Compound	Symmetry	Case	Functional	Result	expt.
BaYSi4	P6/mmm, no. 191	wavelength: 633, thickness: 10	PBE	chroma C* 5; share of sunlight that a flat surface absorbs 35 %; transmittance of daylight through a film 10 nm thick 30 %; width of the hyperbolic range of photon energy 0.01 eV; contrast of the reflectance between polarisations at 633 nm 28 points	-
La2GeI2	R-3m, no. 166	-	HSE06+D3	volume 35.5 Å³/atom	volume = 37.51 Å³/atom (diffraction)